Computed values

PdSe in P4₂/m by DFT-PBE -> electronic DOS in a window of about ±0.4 eV centered on the Fermi energy 0.229 states/eV per atom
LiNa₂Te₃ in Cmcm by DFT-PBEsol -> electronic DOS in a window of about ±0.4 eV centered on the Fermi energy 0.346 states/eV per atom
MnLaSi in P4/nmm, ferromagnetic configuration by DFT (LDA) -> electronic DOS in a window of about ±0.4 eV centered on the Fermi energy 0.961 states/eV per atom, spin polarization ratio near the Fermi energy -39.97 %, maximum spin magnetic moment on a single atom 1.687 μ_B [expt.: MnLaSi (P4/nmm): ordered moment 3.27 μB (powder, for Mn, 1.4 K, neutron diffraction)]
Ti₃HfGe₄Si₄ in C2 by DFT-PBE -> electronic DOS in a window of about ±0.4 eV centered on the Fermi energy 0.362 states/eV per atom
Pd5Al3 in Pbam by DFT-PBEsol -> electronic DOS in a window of about ±0.4 eV centered on the Fermi energy 0.310 states/eV per atom
Be12Pt in I4/mmm, +1.5% uniaxial strain along [001] by DFT-PBE -> electronic DOS in a window of about ±0.4 eV centered on the Fermi energy 0.153 states/eV per atom, E_strained − E_unstrained 1.773 meV/atom, stress along the uniaxial loading direction (positive for tension) 4.305 GPa
W₃NbS₈ in Pmm2, ε_biax = +1% in the (010) plane by PBE+D3(BJ) (remark: doubtful) -> electronic DOS in a window of about ±0.4 eV centered on the Fermi energy 0.227 states/eV per atom
IrTiTa₂O₈ in Imm2 by PW91 -> electronic DOS in a window of about ±0.4 eV centered on the Fermi energy 0.199 states/eV per atom
PtMnTe₂ in P3̄m1 by SCAN -> electronic DOS in a window of about ±0.4 eV centered on the Fermi energy 0.532 states/eV per atom, maximum spin magnetic moment on a single atom 4.023 μ_B
Mn2PCl in P4mm by TPSS (remark: doubtful) -> electronic DOS in a window of about ±0.4 eV centered on the Fermi energy 0.293 states/eV per atom
Ta3SnS6 in P63/mcm, -3% biaxial strain in the (0001) plane, other dimensions held by revPBE -> electronic DOS in a window of about ±0.4 eV centered on the Fermi energy 0.271 states/eV per atom
Zr10CrSb5 in I422 by DFT-PBEsol -> electronic DOS in a window of about ±0.4 eV centered on the Fermi energy 0.840 states/eV per atom
Mo₄S₃Te₅ in Pm by vdW-DF-cx -> electronic DOS in a window of about ±0.4 eV centered on the Fermi energy 0.368 states/eV per atom
Ni8Ge5Si3 in Pm, +1.5% shear strain between [100] and [010] by DFT-r2SCAN -> electronic DOS in a window of about ±0.4 eV centered on the Fermi energy 0.291 states/eV per atom
Mo₅W₃N₈ in P3̄m1, uniaxial ε_[11̄00] = -3%, ε⊥ = 0 by DFT-r2SCAN -> electronic DOS in a window of about ±0.4 eV centered on the Fermi energy 0.338 states/eV per atom, E_strained − E_unstrained 20.32 meV/atom, stress along the uniaxial loading direction (positive for tension) -21.75 GPa
Cd₄Cu₄AsP₃ in P4̄3m by DFT-PBE -> electronic DOS in a window of about ±0.4 eV centered on the Fermi energy 0.101 states/eV per atom
ReMo₃S₄Se₄ in Pm by r²SCAN+D3(BJ) -> electronic DOS in a window of about ±0.4 eV centered on the Fermi energy 0.230 states/eV per atom
δ3-MoN, uniaxial ε_[0001] = +3.6%, ε⊥ = 0 by DFT-PBEsol -> electronic DOS in a window of about ±0.4 eV centered on the Fermi energy 0.443 states/eV per atom, E_strained − E_unstrained 29.02 meV/atom, stress along the uniaxial loading direction (positive for tension) 25.82 GPa
VGaCu₄O₈ in I4̄m2 by DFT (LDA) -> electronic DOS in a window of about ±0.4 eV centered on the Fermi energy 0.504 states/eV per atom, spin polarization ratio near the Fermi energy -11.41 %, maximum spin magnetic moment on a single atom 0.270 μ_B
HfZr2N3 in C2/m by DFT-PBE -> electronic DOS in a window of about ±0.4 eV centered on the Fermi energy 0.294 states/eV per atom
MoW₂NbSe₈ in P3m1, pressure: 4 GPa by rev-vdW-DF2 -> electronic DOS in a window of about ±0.4 eV centered on the Fermi energy 0.220 states/eV per atom
CoAl in R-3m, spins alternating (10-11) planes by DFT-PBE -> electronic DOS in a window of about ±0.4 eV centered on the Fermi energy 1.057 states/eV per atom, maximum spin magnetic moment on a single atom 0.001 μ_B
Cd₈Se₇Te in C2/m by DFT-r2SCAN -> electronic DOS in a window of about ±0.4 eV centered on the Fermi energy 0.255 states/eV per atom
SnGeSi in Cm, ε_biax = +0.8% in the (100) plane by optB88-vdW -> electronic DOS in a window of about ±0.4 eV centered on the Fermi energy 0.122 states/eV per atom, E_strained − E_unstrained 1.099 meV/atom, mean in-plane stress σ∥ (positive = tensile) 0.816 GPa